First-principles data

## tetragonal Cd2MgS3 (I-4m2, #119)
DFT-PBEsol results
remark: without LO-TO splitting
top zone-centre optical mode: 347 cm⁻¹

## hexagonal close-packed silver, (0001) biaxial strain, ε = +1%
DFT-r2SCAN results
remark: without LO-TO splitting
top zone-centre optical mode: 167 cm⁻¹

## trigonal MgCdTe2 (P3m1, #156)
DFT-PBEsol results
remark: without LO-TO splitting
top zone-centre optical mode: 245 cm⁻¹

## tetragonal Al2RhTi (P4/mmm, #123)
DFT-PBEsol results
remark: without LO-TO splitting
top zone-centre optical mode: 388 cm⁻¹

## chalcopyrite zinc germanium arsenide
DFT-PBEsol results
remark: without LO-TO splitting
top zone-centre optical mode: 268 cm⁻¹
expt.: highest zone-centre phonon = 276 cm⁻¹ (room-temperature micro-Raman)

## trigonal CuAgIrRh (P3m1, #156)
PET-MAD-S 1.6 (machine-learned potential) results
remark: without LO-TO splitting
top zone-centre optical mode: 235 cm⁻¹

## cubic Al3Mo (Pm-3m, #221)
DFT-r2SCAN results
remark: without LO-TO splitting
top zone-centre optical mode: 355 cm⁻¹

## wurtzite boron phosphide
PET-OMat-S+D3(BJ) (machine-learned potential) results
remark: without LO-TO splitting
top zone-centre optical mode: 820 cm⁻¹
expt.: BP (zinc blende, F-43m): highest zone-centre phonon = 794 cm⁻¹ (300 K, Raman scattering)

## tetragonal AlRu2Nb (P4/mmm, #123)
DFT-PBEsol results
remark: without LO-TO splitting
top zone-centre optical mode: 330 cm⁻¹

## rock-salt barium telluride
DFT-PBEsol results
remark: without LO-TO splitting
top zone-centre optical mode: 95 cm⁻¹

## cubic SnCuSc (F-43m, #216)
PET-OMAD-S (machine-learned potential) results
remark: without LO-TO splitting
top zone-centre optical mode: 231 cm⁻¹

## tetragonal Al3NiPtRh (P4mm, #99)
SevenNet-l3i5 (machine-learned potential) results
remark: without LO-TO splitting
top zone-centre optical mode: 358 cm⁻¹